Calculations on Ga3AlSb4 in Amm2 (+2% uniaxial strain along [010]) with LDA yield a distance from Ga to its farthest first-shell neighbor of 2.649 Å and a mean lateral strain ε_lat of -0.497 %.
With PBEsol+D3, we obtain for Ge3Si3N8 in Imm2 (+2.25% uniaxial strain along [100]) an electron band mass of 0.37 mₑ.
With Stillinger-Weber (force field), we obtain for CdZnSe2 in R3m (+4.5% biaxial strain in the (0001) plane) a lowest ω_opt(Γ) (< 0 if imaginary) of 68.75 cm^-1.
With PBEsol, we obtain for ScCu2InO4 in C2/m (-0.75% uniaxial strain along [001]) an electron band mass of 0.50 mₑ.
With LDA, we obtain for a 2D sheet of GeSe (germanium(II) selenide) (+6% uniaxial strain along a shortest lattice vector, other dimensions held) a VBM depth below vacuum of 4.82 eV.
With CHGNet 0.3.0 (machine-learned potential), we obtain for α-tungstia in P4/nmm (remark: doubtful) a structural energy difference relative to the P4/ncc form of 0.040 meV per atom.
With AM05, we obtain for a 2D sheet of SnPbSSe (remark: doubtful) a VBM depth below vacuum of 3.74 eV.
Calculations on FeCoB in Cm with MACE-MPA-0 (machine-learned potential) yield a lowest ω_opt(Γ) (< 0 if imaginary) of 147.3 cm^-1.
With LDA, we obtain for Cd6S2SeTe3 in Cm (-1% biaxial strain in the (001) plane) a distance from S to its farthest first-shell neighbor of 2.541 Å and a lattice strain perpendicular to the (001) planes of 1.199 %.
With PBE, we obtain for AgLiClBr in P3m1 a V/N of 26.4 Å³ per atom.
Calculations on Sn2HfZrO6 in P4/mmm (on the lattice of Sn2HfTiO6) with PBEsol yield a mean nearest-neighbour distance of 2.160 Å and a ⟨d_NN⟩ (Zr site, 6-fold coordination) of 2.004 Å.
Experimentally, NaF (Fm-3m) has a shear modulus of 31 GPa (polycrystal, 298 K), a Young's modulus of 77 GPa (polycrystal, 298 K) and a Poisson's ratio of 0.236 (isotropic average of measured elastic constants). Calculations on NaF (sodium fluoride) in P63/mmc with PBEsol yield a G_VRH of 13.20 GPa, a Hill-averaged Young's modulus of 35.54 GPa, an energy difference ΔE vs. the rock salt (B1) structure of 46.92 meV per atom and a Poisson's ratio ν_H in the Hill approximation of 0.346.
Calculations on InAg3O2 in Cmme with LDA yield an electronic density of states near the Fermi level (within about 0.4 eV) of 0.133 states/eV per atom.
Calculations on Na3SbO4 (trisodium antimonate) in P-43n with PW91 yield a calculated minimum direct band gap of 2.195 eV.
Experimentally, unstrained Li3N (P6/mmm) has a volume of 11.36 Å³/atom (diffraction). Calculations on Li3N (trilithium nitride) in P6/mmm (-1% biaxial strain in the (0001) plane) with r²SCAN yield a V/N of 10.7 Å³ per atom.
With rigid-ion Morse (force field), we obtain for SnSiO4 in Cmmm (+3% biaxial strain in the (010) plane, other dimensions held) a ΔE vs. the undeformed cell of 37.43 meV per atom and a half-trace of the in-plane stress tensor (compression negative) of 18.38 GPa.
In experiments on unstrained SiC (F-43m), the volume is 10.35 Å³/atom (diffraction). Calculations on 3C-carborundum (+2% biaxial strain in the (111) plane) with CHGNet 0.3.0 (machine-learned potential) yield a V/N of 10.7 Å³ per atom.
Calculations on In3Al4P3As4 in R3m (at 3 GPa) with PBEsol yield an electron band mass of 0.35 mₑ.
With PET-OMat-S (machine-learned potential), we obtain for InAlPSb in P3m1 (+1% biaxial strain in the (10-10) plane) a ΔE vs. the undeformed cell of 1.529 meV per atom and a half-trace of the in-plane stress tensor (compression negative) of 0.877 GPa.
With HSE06@PBE, we obtain for Cd2ZnS2Se in P3m1 (+4.5% shear strain between [0001] and [1-100]) a calculated band gap E_g of 1.42 eV.
With PBE0, we obtain for HgCdSe2 in P3m1 (at 1 GPa) a calculated minimum direct band gap of 1.224 eV.
Calculations on NaBiSn2O6 in P4/mmm with SevenNet-0+D3(BJ) (machine-learned potential) yield a single-crystal elastic constant C44 of 63.69 GPa, a Poisson's ratio ν_H in the Hill approximation of 0.289, a longitudinal wave speed c_L in a polycrystal of 6.051 km s⁻¹, a transverse sound velocity v_t of the polycrystalline aggregate of 3.294 km s⁻¹ and a θ_D from elastic constants of 461.6 K.
With r²SCAN, we obtain for δ2-molybdenum mononitride an electronic density of states near the Fermi level (within about 0.2 eV) of 0.457 states/eV per atom and an average v_F of 7.110 10⁵ m/s.
With PET-OMAD-S (machine-learned potential), we obtain for Mg6LuSc in P-6m2 a V/N of 22.9 Å³ per atom.